BaPbCu$_4$O$_4$ in P2/c was studied in hybrid DFT (HSE06), where its theoretical E$_g$ equals 2.35 eV. BaMgTi$_2$O$_6$ in R3 was studied in hybrid DFT (HSE06), where its theoretical E$_g$ equals 4.70 eV. VI2 in Pnma was studied in hybrid DFT (HSE06), where its theoretical E$_g$ equals 3.20 eV. potassium fluoride (KF) in Pm$\bar{3}$m (start: r²SCAN) was studied in GW (G0W0 from r2SCAN), where its theoretical E$_g$ equals 11.21 eV. In experiments on KF (Fm-3m), the band gap is 10.9 eV. Rb$_2$TlLuF$_6$ in P1 was studied in hybrid DFT (HSE06), where its theoretical E$_g$ equals 6.54 eV. monoclinic indium monoselenide was studied in rev-vdW-DF2, where its theoretical E$_g$ equals 0.62 eV. In the lab, InSe (phase not stated) shows a band gap of 1.26 eV (bulk). ScNiGa$_2$ in Cmcm was studied in DFT-PBE, where its theoretical E$_g$ equals 0.00 eV. lithium cyanide (LiCN) in Pnma was studied in DFT (r2SCAN), where its theoretical E$_g$ equals 6.10 eV. Within DFT-PBE, MgTiOsSi in F$\bar{4}$3m is found to have a theoretical E$_g$ of 0.76 eV. Within hybrid DFT (HSE06), Li$_2$TiTe$_3$ in C2/m is found to have a theoretical E$_g$ of 0.54 eV. PtI$_3$Cl in Pc was studied in hybrid DFT (HSE06), where its theoretical E$_g$ equals 1.38 eV. Within hybrid DFT (HSE06), cesium hexachlorotantalate(V) (CsTaCl$_6$) in F$\bar{4}$3m is found to have a theoretical E$_g$ of 3.97 eV. LiFeF$_4$ in Immm was studied in r2SCAN+U, where its theoretical E$_g$ equals 3.36 eV. Within hybrid DFT (HSE06), CsHSe in P4/nmm is found to have a theoretical E$_g$ of 3.31 eV. AlGeTe in P-3m1 was studied in r2SCAN+rVV10, where its theoretical E$_g$ equals 0.93 eV. Within DFT-PBE, Ta$_2$Nb$_4$Si$_3$ in I4/mcm is found to have a theoretical E$_g$ of 0.00 eV. Within hybrid DFT (HSE06), BeV$_2$O$_6$ in I$\bar{4}$2d is found to have a theoretical E$_g$ of 3.69 eV. Al$_3$PS$_3$ in Pmn2$_1$ was studied in hybrid DFT (HSE06), where its theoretical E$_g$ equals 2.63 eV. Ti$_7$F$_{27}$ in C2/m was studied in r2SCAN+U, where its theoretical E$_g$ equals 0.66 eV. Within an optimally tuned hybrid, MgBeSi2N4 in Pc is found to have a theoretical E$_g$ of 7.20 eV. cesium metaphosphate (CsPO$_3$) in Pca2$_1$ was studied in hybrid DFT (HSE06), where its theoretical E$_g$ equals 6.81 eV. Within hybrid DFT (HSE06), LiBO2 in Pna21 is found to have a theoretical E$_g$ of 10.04 eV. When LiBO2 (P21/c) is measured, the optical gap is 7.56 eV (vacuum-UV transmission cutoff). Within DFT (r2SCAN), Cs$_3$InO$_3$ in C2/m is found to have a theoretical E$_g$ of 2.74 eV. barium yttrium oxide (BaY$_2$O$_4$) in Pnma was studied in hybrid DFT (HSE06), where its theoretical E$_g$ equals 4.84 eV. Within DD-r2SCANH, lithium beryllium phosphate (LiBePO$_4$) in I$\bar{4}$ is found to have a theoretical E$_g$ of 11.33 eV. BiCdO$_2$I in I4mm was studied in G0W0 with spin-orbit coupling, where its theoretical E$_g$ equals 2.62 eV. Experiment gives BiCdO2I (alloy, I4/mmm) a band gap of 2.52 eV (nanostructure, optical absorption edge). ScVH$_4$ in I4$_1$/amd was studied in hybrid DFT (HSE06), where its theoretical E$_g$ equals 0.00 eV. Within hybrid DFT (HSE06), Ba$_2$YPaO$_6$ in Fm$\bar{3}$m is found to have a theoretical E$_g$ of 5.55 eV. Within hybrid DFT (HSE06), CaPb$_2$Te$_3$ in R$\bar{3}$c is found to have a theoretical E$_g$ of 1.07 eV. Within GW (G0W0 from r2SCAN), Hf$_2$GeO$_6$ in C2/c is found to have a theoretical E$_g$ of 6.13 eV. Within hybrid DFT (HSE06), potassium hexafluoroniobate (KNbF$_6$) in P$\bar{3}$1c is found to have a theoretical E$_g$ of 7.76 eV. Li$_2$MgCdP$_2$ in P$\bar{4}$m2 was studied in hybrid DFT (HSE06), where its theoretical E$_g$ equals 2.06 eV.